CsCl-type potassium bromide; WC; calculated Eg^dir: 4.287 eV [measured: KBr (Fm-3m): band gap 7.4 eV]
Bi2STe2 in R3m, #160; HSE06@PBE; calculated Eg^dir: 0.941 eV [measured: Bi2STe2 (R-3m): band gap 0.22 eV (polycrystal, from the Seebeck coefficient against temperature)]
ordered InSe0.5S0.5, free-standing 2D crystal; DFT-PBE; calculated Eg^dir: 1.641 eV
Au3TlS2 in C2/m, #12; HSE06@PBE; calculated Eg^dir: 1.494 eV
TiLa2BaO6 in R32, #155; DFT-PBE; calculated Eg^dir: 2.325 eV
GeS, sheet, on the lattice of GeSe; DFT-PBEsol; calculated Eg^dir: 1.755 eV
disodium telluride (Na2Te) in Fm-3m, #225, +1.6% uniaxial strain along [111]; HSE06@PBE; calculated Eg^dir: 2.672 eV
GePbO2 in P4mm; DFT-PBE; calculated Eg^dir: 1.905 eV